First-principles data

Compound, Space group, System, Functional, Remark, Result, observed
Hf3 P2, "Pnma, orthorhombic", (301) facet, r²SCAN, -, work function φ 4.12 eV, -
Be1 Cr1 O4, "I-4, tetragonal", -, r2SCAN+rVV10, -, formation energy from the elements -2.12 eV/atom, -
"Si(001) with an additional 1 O, 1 Si and 1 H atoms (configuration 57356f)", -, -, our DFT code (PBEsol), -, relative energy (starting structure = 0) -0.31 eV, -
"Al-doped 4H-SiC (N_Al = 10^20 cm⁻³, T_growth = 2200 °C, anion share = 1)", -, -, VASP (PBEsol), -, base-10 logarithm of the hole concentration per cm³ 19.40; acceptor level E_A 0.160 eV; log10(compensating charge concentration [cm^-3]) 15.8; dopant supersaturation -0.695 eV, -
alpha-CdCrO₄, -, -, HSE, -, theoretical minimum vertical gap between the valence and conduction bands 3.50 eV, -
Hf1 Ti2, "P6/mmm, hexagonal", (21-30) facet, r²SCAN, -, work function φ 3.99 eV, -
Ag1 Ba1 P1, "P4/nmm, tetragonal", -, r2SCAN+rVV10, -, density 6.08 g cm⁻³; E_hull (compound itself excluded from the hull) 139 meV atom⁻¹; cohesive energy per atom 3.73 eV/atom, -
Ag2ZnSnS4, I-4, -, HSE, -, theoretical band gap E_g 1.64 eV, -
Al2 Mg9 Pt4 Rh6, "I4/mmm, tetragonal", -, r²SCAN, -, average volume per atom 14.9 Å3/atom, -
LiLu2Ru, Fm-3m, (100) surface, r²SCAN, -, work function φ 3.03 eV, -
SmNiGe, P4/nmm, -, r²SCAN, -, density 8.11 g cm⁻³; E_hull (compound itself excluded from the hull) 26 meV atom⁻¹; DOS at the Fermi level 0.91 per eV per atom, -
Ni1 Tb1 Zn1, "P-62m, hexagonal", -, r²SCAN, -, density 8.93 g cm⁻³; E_hull (compound itself excluded from the hull) 4 meV atom⁻¹; DOS at the Fermi level 0.69 per eV per atom, -
Fe1 Ni2 Te2, "P2₁/m, monoclinic", -, r²SCAN, -, formation energy from the elements -0.08 eV/atom, -
SrHfS3, Pm-3m, -, r²SCAN, -, bulk elastic modulus 82 GPa, -
PbThF8, P-1, "gap: HSE06, wavelength: 589, thickness: 500", "an independent-particle absorption spectrum with spin-orbit coupling (PBE, with HSE06's shift)", -, theoretical absorption onset relative to the band gap with spin–orbit coupling 0.08 eV; polarization-dependent absorption edge shift including spin-orbit effects 0.14 eV; optical absorption coefficient at 589 nm including spin-orbit coupling 0.00 per μm; maximum theoretical photovoltaic efficiency of a 500 nm thick absorber layer including spin-orbit coupling 0.0 %; refractive index at 589 nm including spin-orbit coupling 1.71; birefringence at 589 nm with SOC 0.025, -
Br3 Cl1 K2 Sr1, "C2, monoclinic", -, G0W0 with the Bethe-Salpeter equation (from r2SCAN), "estimated for the indirect exciton, with the direct one at 6.51 eV", theoretical G0W0+BSE optical gap 6.43 eV, -
Br3 In1 La3, "Pm-3m, cubic", -, r2SCAN+rVV10, -, average volume per atom 34.5 Å3/atom, -
RhBe, Pm-3m, -, r²SCAN, -, net spin moment 0.00 μB/atom, -
ordered Hg₀.₅Cd₀.₂₅Zn₀.₂₅S, "I-4, tetragonal", -, r2SCAN+rVV10, -, net spin moment 0.00 μB/atom, -
L10 PdZn, -, -, r²SCAN, -, formation energy from the elements -0.60 eV/atom, -
Ac1 Cu1 Se2, "P2₁/c, monoclinic", -, r²SCAN, -, net spin moment 0.00 μB/atom, -
Au1 Ba1 Pt1, "P6₃/mmc, hexagonal", -, r2SCAN+rVV10, -, average volume per atom 26.5 Å3/atom, -
Si1 Te1 Zr1, "P4/nmm, tetragonal", -, r²SCAN, -, average volume per atom 23.3 Å3/atom, "volume 21.66 Å³/atom (295 K, diffraction)"
Cr1 Cu1 O7 V1, "P1, triclinic", -, r2SCAN+U, -, density 3.47 g cm⁻³, -